Formula & Symmetry & Case & Method & Remark & Result & experimental value \\
\hline
CO2 & Cmce & - & PBE0 & - & theoretical band gap 9.22 eV & - \\
CaInNiO$_4$ & P2$_1$2$_1$2$_1$, no. 19 & - & PBE+U & - & formation energy -1.84 eV/atom & - \\
BaZn$_2$As$_2$ & P$\bar{3}$m1, no. 164 & (0001) biaxial strain, ε = +2% & optB88-vdW & - & reflectivity at 589 nm 41.85 %; optical constant n at 589 nm 3.798; k at 589 nm 1.762; optical constant n at 193 nm 0.945; k at 193 nm 2.124 & - \\
FePd2Al3 & P4/mmm & - & MS0 & doubtful: it relaxed to a cell whose proportions differ from the given one's by over 8% & mean atomic volume 13.1 A^3/atom & - \\
FeIn$_2$SnO$_6$ & R3, no. 146 & - & PBEsol & - & theoretical band gap 0.00 eV & - \\
C$_{52}$H$_{46}$O$_4$ & P$\bar{1}$, no. 2 & pressure: 1 GPa & PET-MAD-S 1.6+D3(BJ) (machine-learned potential) & - & mean atomic volume 8.6 A^3/atom & C52H46O4 (P-1) at ambient pressure: volume = 9.51 Å³/atom (100 K, diffraction) \\
BaZrO$_3$ (barium zirconate) & I4/mcm, no. 140 & - & optPBE-vdW & doubtful & hole conductivity effective mass (directional harmonic mean) 1.420 m_0 & - \\
Sc$_4$IrAg$_2$Zn & R$\bar{3}$m, no. 166 & - & PET-OMAD-S (machine-learned potential) & - & Voigt–Reuss–Hill shear modulus 39.80 GPa; Young's modulus (Voigt–Reuss–Hill average) 105.5 GPa; C$_{11}$ 164.5 GPa; C$_{12}$ 75.66 GPa; C$_{13}$ 60.03 GPa; C$_{33}$ 189.2 GPa & - \\
Au$_2$Sn$_3$ & P6$_3$/mmc, no. 194 & - & WC & - & density of states within about 0.2 eV of the Fermi energy 0.441 states/eV per atom & - \\
Ti$_3$AuIn$_2$ & P4/mmm, no. 123 & (001) biaxial strain, ε = +1.5% & rMS-RPBEl & - & density of states within about 0.2 eV of the Fermi energy 0.877 states/eV per atom; elastic strain energy 3.624 meV atom⁻¹; mean in-plane normal stress in the tension-positive convention 2.334 GPa & - \\
YAuOS & Cmme & - & HSE06 & - & mean atomic volume 17.6 A^3/atom & - \\
In2Ga4SeS5 & Cm & +3.6% shear strain between [010] and [100] & HSE06+D3(BJ) & - & theoretical band gap 1.97 eV & - \\
Sr$_2$Pt$_3$LiSb$_4$ & P$\bar{4}$m2, no. 115 & - & r²SCAN+SOC & - & density of states within about 0.2 eV of the Fermi energy 0.364 states/eV per atom & - \\
CaMgSn$_2$Al & I$\bar{4}$m2, no. 119 & - & optB88-vdW & - & density of states within about 0.2 eV of the Fermi energy 0.335 states/eV per atom & - \\
MnCrP$_2$ & P6$_3$/mmc, no. 194 & - & PBEsol & - & formation energy -0.60 eV/atom & - \\
Ti$_4$CoPd & P4/mmm, no. 123 & - & r2SCAN & - & density of states within about 0.2 eV of the Fermi energy 0.663 states/eV per atom; near-E$_F$ spin polarization 6.55 %; Voigt–Reuss–Hill shear modulus 65.50 GPa; Young's modulus (Voigt–Reuss–Hill average) 171.0 GPa; C$_{11}$ 240.9 GPa; C$_{12}$ 77.90 GPa & - \\
La$_6$InSe$_8$ & Fm$\bar{3}$m, no. 225 & - & MS-PBEl & - & mean atomic volume 30.1 A^3/atom & - \\
CaAuZn$_2$Ge & I4mm, no. 107 & - & vdW-DF-cx & - & formation energy -0.47 eV/atom & - \\
MoNi$_3$ & Pm$\bar{3}$n, no. 223 & - & PET-OMat-S (machine-learned potential) & - & wavenumber of the lowest-lying optical phonon at the Brillouin zone centre (negative if imaginary) 109.2 cm⁻¹ & - \\
Ba$_3$ZrTi$_2$O$_9$ & Amm2, no. 38 & (001) biaxial strain, ε = -0.5% & PBEsol & - & unit cell dimension a 4.042 Å; length of lattice vector b 5.679 Å; lattice parameter c 17.18 Å; D$_{calc}$ 6.257 g/cm3; mean nearest-neighbour (NN) spacing 2.136 Å; shortest Ti–neighbor distance in the first coordination shell 1.918 Å & - \\
CaTcF$_6$ & R$\bar{3}$, no. 148 & - & r2SCAN & doubtful: the average over energy may be far from the value at the Fermi level itself, and can even change the other way & density of states within about 0.2 eV of the Fermi energy 1.928 states/eV per atom & - \\
Rn & P6$_3$/mmc, no. 194 & - & HSE06+D3 & doubtful: two programs disagree under rVV10 & ⟨d⟩ from the Rn site to its 12 NNs 4.773 Å & - \\
Nb$_3$VCr$_2$Co$_2$ & Cmmm, no. 65 & - & HSE12s & - & theoretical band gap 0.00 eV & - \\
Ca$_2$CoNi$_3$ & C2/m, no. 12 & uniaxial strain ε = +3.6% along [010] & r2SCAN & - & density of states within about 0.4 eV of the Fermi energy 0.736 states/eV per atom; near-E$_F$ spin polarization -7.06 %; maximum atom-resolved spin moment 1.822 Bohr magnetons; elastic strain energy 6.071 meV atom⁻¹; uniaxial tensile stress (negative in compression) 3.043 GPa & - \\